First-principles data

rhombohedral ordered Na0.5Li0.5NbO3 (space group R3, #146), fluorine atom occupying an oxygen lattice site (4-fold site), on 1 of 24 sublattice sites
functional: SevenNet-0+D3(BJ) (machine-learned potential)
substitution energy: -0.77 eV

B2NP (space group R3m), (11-20) surface, 8.7 Å film
functional: DFT (PBEsol)
surface formation energy: 0.61 J m-2

monoclinic In3PAsSb (space group Cm, #8)
functional: DFT (PBE)
volume per atom: 30.4 Å³/atom

monoclinic ordered TaAs0.75P0.25 (space group C2, #5)
functional: LAK
remark: doubtful: it includes the strain energy of another functional's geometry
E_form: -0.62 eV atom⁻¹

rhombohedral ordered Ba4Hf0.5Zr0.5O6 (space group R-3, #148)
functional: DFT (PBEsol)
mass density: 6.545 g/cm3
nearest-neighbor distance averaged over all atoms: 2.352 Å
lattice parameter a: 10.33 Å
c lattice constant: 12.85 Å
average distance between Hf and its 6 nearest neighbours: 2.116 Å
average distance between Zr and its 6 nearest neighbours: 2.130 Å

monoclinic ordered Ga0.8Al0.2P (space group Cm, #8), neutral missing phosphorus atom (site 4 of 5), vs. pure elements, 30 atoms/cell
functional: DFT (PBEsol)
remark: doubtful: it includes the strain energy of another functional's geometry
formation energy E_f: 3.60 eV

tetragonal Bi2Cl5F (space group I4/mmm, #139)
functional: DFT (PBE)
directional harmonic mean hole mass ⟨1/mh*⟩⁻¹: 0.125 m0

orthorhombic CoNiGe2 (space group Pmn21, #31)
functional: SevenNet-0 (machine-learned potential)
volume per atom: 13.3 Å³/atom

tetragonal Ca2Au2Pb (space group P4/mbm, #127), (100) surface, thickness t = 11.9 Å
functional: WC
remark: doubtful: it includes the strain energy of another functional's geometry
surface formation energy: 0.88 J m-2

Sb3GaSe4Te2 (space group Cm), sheet, 1 layer
functional: rev-vdW-DF2
remark: doubtful
E_vac − E_CBM: 4.92 eV

AlSb (space group F-43m), (110) surface, 10.9 Å film
functional: DFT (PBEsol)
nearest-neighbor distance averaged over all atoms: 2.658 Å
film thickness measured between the outermost atomic centers: 9.244 Å
minimum nearest-neighbour distance: 2.637 Å

triclinic InAl2Sb3 (space group P1, #1), zinc atom occupying an aluminum lattice site (site 4 of 4), on 1 of 8 sublattice sites
functional: r2SCAN meta-GGA
substitution energy: 0.68 eV

rhombohedral RuIr (space group R-3m, #166), indium atom occupying an iridium lattice site, on 1 of 16 sublattice sites
functional: DFT (PBE)
lattice parameter a: 2.721 Å
c lattice constant: 13.39 Å
mean dopant-site bond length (CN = 12): 2.791 Å
relative variation of the volume per atom: 1.225 %

monoclinic NbMo2S6 (space group Cm, #8)
functional: PBE+D3(BJ)
average distance between Mo and its 6 nearest neighbours: 2.404 Å

monoclinic ordered Hg2Sn0.5Ge0.5Se4 (space group C2, #5), neutral mercury antisite on the selenium site (site 2 of 4), vs. pure elements, 28 atoms/cell
functional: r2SCAN meta-GGA
remark: doubtful: it includes the strain energy of another functional's geometry
formation energy E_f: 1.36 eV

matlockite-type BaFBr (space group P4/nmm), Te substituting for Br, 12.5% Te
functional: PBE+D3(BJ)
theoretical maximum bandgap in the neighbourhood of the Fermi energy: 3.883 eV
theoretical occupied-unoccupied gap: 0.000 eV
measured: undoped BaFBr (P4/nmm): band gap 8.3 eV (excitation spectrum threshold)

trigonal CoPtNi (space group P3m1, #156)
functional: DFT (PBEsol)
E_form: 0.01 eV atom⁻¹

tetragonal tin monophosphide (SnP) (space group I4mm, #107)
functional: PET-OMAD-S (machine-learned potential)
volume per atom: 21.6 Å³/atom

rhombohedral Mg4GaBi (space group R-3m, #166), (11-20) surface, thickness t = 4.7 Å
functional: PET-MAD-S 1.6 (machine-learned potential)
surface formation energy: 0.60 J m-2

LiZnP, (110) film, about 14 Å thick, with In for the outermost Li
functional: PBE+D3(BJ)
theoretical VBM–CBM gap: 0.85 eV

trigonal AgAuCuSn (space group P3m1, #156), (11-20) surface, thickness t = 6.3 Å
functional: r2SCAN meta-GGA
remark: doubtful: it includes the strain energy of another functional's geometry
surface formation energy: 0.78 J m-2

rhombohedral Ce2TeI2 (space group R-3m, #166), 2D sheet, number of layers: 2
functional: PBE+D3(BJ)
cleavage energy Ecl: 0.27 J m-2

cubic YPdGe (space group F-43m, #216), (110) surface, thickness t = 11.4 Å
functional: DFT (PBEsol)
remark: doubtful
electronic DOS in a window of about ±0.2 eV centered on the Fermi energy: 0.604 states/eV per atom

NaSnSb (space group P63mc), neutral Sn vacancy, 24-atom cell, from the pure elements
functional: PET-OMat-S+D3(BJ) (machine-learned potential)
formation energy E_f: 1.32 eV

cubic sodium thioantimonate, (001) surface, thickness t = 7.1 Å
functional: DFT-LDA
remark: doubtful: it includes the strain energy of another functional's geometry
surface formation energy: 0.41 J m-2

hexagonal rubidium nickel chloride (RbNiCl3) (space group P63/mmc, #194)
functional: DFT (PBEsol)
total magnetic moment per atom: 0.40 μB per atom

rhombohedral CaNiH3 (space group R-3m, #166), cadmium atom occupying a calcium lattice site, on 1 of 7 sublattice sites
functional: DFT-LDA
electronic DOS in a window of about ±0.4 eV centered on the Fermi energy: 0.164 states/eV per atom

rhombohedral Mn2ZrSnO6 (space group R3, #146)
functional: DFT (PBEsol)
remark: not the ground state
E_form: -2.08 eV atom⁻¹

rhombohedral TiTaSi2 (space group R-3m, #166), neutral tantalum antisite on the titanium site, vs. pure elements, 28 atoms/cell
functional: LAK
remark: doubtful: it includes the strain energy of another functional's geometry
formation energy E_f: 0.81 eV

Ga4Te2SeS (space group P3m1), neutral Ga vacancy (site 4 of 4), 32-atom cell
functional: r2SCAN+rVV10
remark: doubtful
total magnetization of the cell: 0.024 Bohr magnetons
maximum spin magnetic moment on a single atom: 0.027 Bohr magnetons

NbSiC2 (space group P3m1), N substituting for C (site 1 of 6), 16.7% N
functional: optB88-vdW
electronic DOS in a window of about ±0.4 eV centered on the Fermi energy: 0.404 states/eV per atom

monoclinic ordered Ta0.5Nb0.5Al3 (space group C2/m, #12), germanium atom occupying an aluminum lattice site (next to 8 Al, 2 Nb and 2 Ta), dopant: Ge, 2.78%
functional: DFT (PBEsol)
electronic DOS in a window of about ±0.4 eV centered on the Fermi energy: 0.197 states/eV per atom